CaCu5-type LaCo5, (0001)-plane biaxial strain: -2%; SevenNet-l3i5 (machine-learned potential); cell volume per atom 14 Å³ per atom; vs experiment: unstrained LaCo5 (P6/mmm): volume = 14.96 Å³/atom (diffraction)
CoAl (cobalt aluminide) (C2/m), (010)-plane biaxial strain: -1%; DFT (PBE); electronic density of states near the Fermi level (within about 0.2 eV) 0.683 states/eV per atom; spin polarisation in the vicinity of the Fermi level -23.22 %; largest local spin magnetic moment μ_spin 0.555 Bohr magnetons; strain energy per atom 2.475 meV per atom; average in-plane stress (σxx + σyy)/2 (tensile > 0) -3.208 GPa
ordered In0.4Ga0.6P (R3m), at p = 2 GPa; DFT (PBEsol); lattice parameter along the a axis 3.933 Å; c lattice constant 48.46 Å; crystal density 4.557 g/cm3; average distance from each atom to its closest neighbor 2.381 Å; minimum distance from In to its nearest neighbors 2.467 Å; largest In–ligand distance in the first coordination shell 2.518 Å
PbGeAs2 (R3m); r²SCAN+rVV10; formation energy 0.1 eV/atom
stannite Cu2MnSnSe4 (I-42m), +3.6% shear strain between [001] and [100]; DFT (r2SCAN); net magnetic moment μ 0.6 μB/atom
Cu2CoSnS4 (CCoTS) (Fmm2), uniaxial strain ∥ [001]: +2%; SevenNet-0 (machine-learned potential); strain energy per atom 0.845 meV per atom; tension-positive uniaxial stress 0.705 GPa
8H-zinc(II) sulfide; PBEsol+D3(BJ); cell volume per atom 19 Å³ per atom; vs experiment: volume = 19.71 Å³/atom (8-layer polytype, diffraction)
ordered W0.5Mo0.5STe (P-6m2); rev-vdW-DF2 (remark: without LO-TO splitting); highest optical phonon frequency at Γ 423 cm^-1